DFT results

wurtzite CuH, (10-10) facet, 7.3 Å thick / DFT-PBEsol / EA 4.1 eV
ZrSeS2, V substituting for Zr (next to 4 S and 4 Se) in a sheet, 1 in 8 / WC (remark: doubtful) / EA 4.8 eV
SnMg2Br6, neutral missing magnesium atom in a sheet, 27-atom host supercell / PBEsol+D3(BJ) / EA 5.7 eV
Bi3SbSeTe5, neutral missing tellurium atom (site 5 of 5) in a sheet, 20-atom host supercell / DFT-PBEsol (remark: doubtful) / EA 4.5 eV
YLiNCl (R3m), (11-20) facet, 3.5 Å thick / HSE06@PBE / EA 1.6 eV
HfZrS4 (C2/m), sheet, 1 layer / vdW-DF2 / EA 5.5 eV
TiHfO4 (Pmn2_1), (100) facet, 3.9 Å thick / DFT-PBEsol / EA 3.3 eV
PtTe2 (P-3m1), (10-10) surface, 3.5 Å film / PBE+D3(BJ)-ATM / EA 4.2 eV
SnSiGe2 (P3m1), (11-20) facet, 8.2 Å layer with hydrogen surface passivation / optB88-vdW / EA 3.5 eV
cubic GaP, (110) facet, 5.8 Å thick / LAK / EA 4.8 eV; vs measured: electron affinity 3.45 eV (single crystal, (110) face, cleaved surface, approximate preliminary value, photoemission)
Pb2SSe (P2/m), (110) surface, 3.7 Å film / DFT-PBEsol / EA 3.8 eV
β-GaS (P63/mmc), sheet, 4 layers / PBE+D3 / EA 3.9 eV
α-GeSe, freestanding sheet, 2-layer stack / DFT (LDA) / EA 3.8 eV; vs measured: GeSe (Pnma): electron affinity 4.27 eV (ionisation energy less the band gap)
Sn2GeSi (R3m), (11-20) facet, 6.4 Å layer with hydrogen surface passivation / hybrid DFT (HSE06) / EA 3.1 eV
SnF2 (Fm-3m), (111) facet, 6.7 Å thick / DFT-PBEsol / EA 1.7 eV
GaInSb2 (Pmn2_1), (100) facet, 8.8 Å thick / hybrid DFT (HSE06) / EA 3.6 eV
romarchite (SnO), freestanding sheet, thickness 1 layer / r²SCAN+rVV10 / EA 2.4 eV; vs measured: SnO (P4/nmm): electron affinity 3.8 eV (printed film about 4 nm thick, UPS)
rutile TiO2, (001) facet, 4.5 Å thick / HSEsol / EA 3.6 eV; vs measured: TiO2 (rutile, P42/mnm): electron affinity 4 eV (single crystal, derived from Au barrier height, assuming effective mass 9 m0, Au Schottky barrier)
BiLi3 (P6_3/mmc), (0001) facet, 12.7 Å thick / DFT-PBE / EA 2.3 eV
SiO2, slab cut parallel to the (100) plane, thickness of about 8 Å, with substitution of the outermost O by S / DFT (LDA) / EA 2.0 eV
scheelite-type BaWO4 (I41/a), (001) surface, 6.5 Å film / rSCAN / EA 2.3 eV
PtSnTiSe6 (Cm), freestanding sheet, thickness 1 layer / PBE+D3(BJ) / EA 4.8 eV
Ga2SeS (C2/m), sheet, 2 layers / HSE06@PBE / EA 3.6 eV
zinc-blende ZnO, (110) facet, 6.4 Å thick / TPSS / EA 4.4 eV; vs measured: ZnO (P63mc): electron affinity 4.35 eV (approximate)